Computed values

| Crystal | Space group | System | Theory | Remark | Result | experimental value |
|---|---|---|---|---|---|---|
| cuprite (Cu₂O) | - | -3% strain applied along the [111] axis | rigid-ion Morse (force field) | - | E(ε) − E(0) 2.244 meV per atom; axial stress under uniaxial loading (tensile positive) -1.903 GPa | - |
| ordered Hf₀.₆Zr₀.₄N | Immm | under biaxial strain of +2% in the (100) plane | DFT-r2SCAN | - | V/N 12.0 Å³/atom | - |
| spinel Zr₃N₄ | - | - | PET-MAD-S 1.6+D3(BJ) (machine-learned potential) | - | V/N 13.4 Å³/atom | Zr3N4 (I-43d): volume = 10.94 Å³/atom (diffraction) |
| AlB₇As₈ | Pmm2 | - | r2SCAN+D3(BJ) | - | electron effective mass 0.33 m_e | - |
| Sn₂PbMg₂S₅ | I4/mmm | under biaxial strain of +2% in the (001) plane | PET-OMat-S (machine-learned potential) | - | V/N 23.8 Å³/atom | - |
| Li2AsBiO6 | R3 | - | MACE-MPA-0 (machine-learned potential) | - | second-order elastic constant C44 7.91 GPa; Poisson's ratio (Voigt–Reuss–Hill average) 0.334 | - |
| Mo₂ReTaP₄ | Pmm2 | under biaxial strain of +1% in the (001) plane | DFT-PBE | - | N(E) within ~0.2 eV of E_F 0.403 states/eV per atom; E(ε) − E(0) 3.745 meV per atom; mean in-plane normal stress in the tension-positive convention 3.988 GPa | - |
| ZnFe₂LiAs₂ | P4mm | +1% strain applied along the [001] axis | DFT-PBE | - | V/N 14.4 Å³/atom | - |
| TiZnCu₂S₄ | I-42m | - | rev-vdW-DF2 | - | computed bandgap 0.58 eV | - |
| ordered Ge₀.₂₅Si₀.₇₅C | Pmm2 | under biaxial strain of -1% in the (001) plane | GFN1-xTB (tight binding) | doubtful: it relaxed to a cell whose proportions differ from the given one's by over 8% | N(E) within ~0.2 eV of E_F 0.254 states/eV per atom; E(ε) − E(0) 2.571 meV per atom; mean in-plane normal stress in the tension-positive convention -2.926 GPa | - |
| Li2BiAsF12 | P-1 | - | RPBE | - | formation energy per atom -2.26 eV per atom | - |
| NiIrPd₂Ge₂ | P-6m2 | - | DFT-r2SCAN | doubtful: it includes the strain energy of another functional's geometry | formation energy per atom -0.24 eV per atom | - |
| zinc blende GaSb | - | - | rSCAN | - | modulus of rigidity (Hill average) 36.84 GPa; E_Hill 88.55 GPa; second-order elastic constant C11 79.32 GPa; second-order elastic constant C12 34.57 GPa; second-order elastic constant C44 51.47 GPa | shear modulus = 34.2 GPa (isotropic average of measured elastic constants), Young's modulus = 85 GPa (polycrystal, 298 K), C11 = 90.89 GPa (zinc blende), C12 = 40.26 GPa (zincblende, 298 K), C44 = 43.24 GPa (single crystal, 293 K, ultrasonic) |
| ordered PdTe₀.₅Se₀.₅ | P-6m2 | pressure: 3 GPa | DFT-r2SCAN | - | N(E) within ~0.4 eV of E_F 0.676 states/eV per atom | - |
| GdBa | Pm-3m | under biaxial strain of +1% in the (001) plane | DFT (LDA) | doubtful | N(E) within ~0.2 eV of E_F 3.454 states/eV per atom; spin polarisation in the vicinity of the Fermi level -48.24 % | - |
| Ta₂SrSnO₆ | P4/mmm | - | DFT-PBEsol | - | formation energy per atom -2.49 eV per atom | - |